Computed values

| crystal | symmetry | system | lab value | functional | remark | result |
|---|---|---|---|---|---|---|
| W$_{2}$Se$_{3}$S | - | 2D slab | - | DFT-LDA | - | calculated widest gap in the density of states around E$_{F}$ 1.687 eV; calculated gap between the highest occupied and lowest unoccupied levels 1.687 eV |
| Ga5N2SbAs2 | P1 | - | - | optB88-vdW | doubtful: it includes the strain energy of another functional's geometry | formation energy -0.17 eV atom⁻¹ |
| BN(110) slab | F-43m | 10.2 Å thick film | BN (hexagonal (h-BN), P63/mmc): smallest direct gap 6.45 eV (film, doped, 300 K, photocurrent excitation spectroscopy) | rSCAN | - | calculated min. direct gap 3.653 eV |
| Ga$_{5}$AlAs$_{6}$ | P3m1 | neutral aluminum vacancy (V$_{\mathrm{Al}}$), vs. pure elements, 48 atoms/cell | - | PET-OMat-S+D3(BJ) (machine-learned potential) | - | formation enthalpy 3.29 eV |
| HgZn3S4 | Pm | neutral S vacancy (site 3 of 4), under +2% of biaxial strain in the (010) plane ({11-20} on the underlying hexagonal axes), 32-atom cell | - | HSE06 hybrid DFT | - | calculated widest gap in the density of states around E$_{F}$ 2.064 eV; calculated gap between the highest occupied and lowest unoccupied levels 2.064 eV |
| wurtzite CdS | P63mc | - | band gap 2.42 eV (hexagonal) | DFT-LDA | - | calculated energy gap 0.97 eV |
| NiIr | P4/mmm | - | - | DFT (PBEsol) | - | c-axis resistivity–mean free path product 5.276 10⁻¹⁶ Ω m² |
| Hf$_{3}$CN$_{2}$ | P-3m1 | neutral hafnium vacancy (V$_{\mathrm{Hf}}$) (next to 6 N), supercell size: 24 atoms | - | BLYP | - | density of states N(E) averaged over approximately E$_{F}$ ± 0.4 eV 0.167 states/eV per atom |
| In$_{3}$GaAs$_{2}$Sb$_{2}$ | R3m | - | - | AM05 | - | calculated gap between the highest occupied and lowest unoccupied levels 0.000 eV |
| rutile HfO2 | P42/mnm | (001) surface, 8.1 Å film | HfO2 (phase not stated): electron affinity 2.7 eV | DFT-LDA | - | electron affinity χ 2.09 eV |
| MoWS$_{4}$ | P-6m2 | neutral molybdenum-on-sulfur antisite (Mo$_{\mathrm{S}}$) (next to 3 Mo), 24-atom simulation cell, -1% equibiaxial strain parallel to (0001) | - | PBE0 | doubtful | net spin magnetisation per cell 2 Bohr magnetons; largest local spin magnetic moment μ$_{spin}$ 2.114 Bohr magnetons |
| Rh2O3(II)-type In$_{2}$O$_{3}$(010) slab | - | 11.0 Å thick film | In2O3 (Ia-3): electron affinity 4.5 eV | DFT (PBEsol) | - | electron affinity χ 6.10 eV |
| RbAuS | Cmcm | - | - | DFT (PBEsol) | - | calculated min. direct gap 2.062 eV |
| SnGe$_{4}$Si(010) slab | Imm2 | hydrogen-terminated film, 4.1 Å thick | - | PET-OMat-S (machine-learned potential) | - | γ (relative to bulk and molecular H$_{2}$) 0.225 J/m² |
| Li$_{2}$NbBiO$_{6}$ | R3 | rhenium atom occupying a niobium lattice site (Re$_{\mathrm{Nb}}$), 1 out of 4 | - | DFT (PBEsol) | - | lattice constant a 5.367 angstrom; c-axis lattice parameter 14.22 angstrom; ⟨d$_{NN}$⟩ (dopant site, 6-fold coordination) 1.914 angstrom; lattice volume change on a per-atom basis 1.427 % |
| B2 NiAl(110) slab | Pm-3m | 8.2 Å thick film | work function 4.8 eV (single crystal, (110) face) | DFT (PBEsol) | - | work function 4.86 eV |
| Mo$_{3}$WSe$_{12}$ | P4 | - | - | r²SCAN+rVV10 | doubtful: it includes the strain energy of another functional's geometry | alloy formation enthalpy from the P4/ncc parent compounds WSe$_{3}$ and MoSe$_{3}$ -0.431 meV atom⁻¹ |
| Pt3Ge | C2/m | (010) surface, 11.7 Å film | - | DFT (PBE) | - | work function 5.25 eV |
| InGaAlBSb$_{4}$(010) slab | Cm | 6.4 Å thick film | - | DFT-LDA | doubtful: the gap is so narrow that the bands may be crossed or inverted | calculated min. direct gap 0.026 eV |
| Ta6Mo | C2/m | (001) surface, 21.7 Å film | - | RPBE | - | density of states N(E) averaged over approximately E$_{F}$ ± 0.2 eV 1.067 states/eV per atom |
| MgLu | - | (11-20) surface slab, ≈10 Å thick, Lu → Sc substitution at the outermost Lu sites | - | DFT (PBEsol) | - | density of states N(E) averaged over approximately E$_{F}$ ± 0.2 eV 1.589 states/eV per atom |
| NaIO$_{2}$F$_{2}$ | Cmcm | mercury atom occupying a sodium lattice site (Hg$_{\mathrm{Na}}$), 1 out of 4 | - | DFT-LDA | doubtful | net spin magnetisation per cell 1 Bohr magnetons |
| Sr$_{4}$Hf$_{2}$ZrTiO$_{12}$ | P4/m | - | - | DFT (PBEsol) | - | static dielectric constant ε$_{0}$ 71.3 |
| NaCl-type LaSe(001) slab | - | 12.2 Å thick film | - | DFT (PBEsol) | doubtful: it includes the strain energy of another functional's geometry | surface energy per unit area 0.61 J/m² |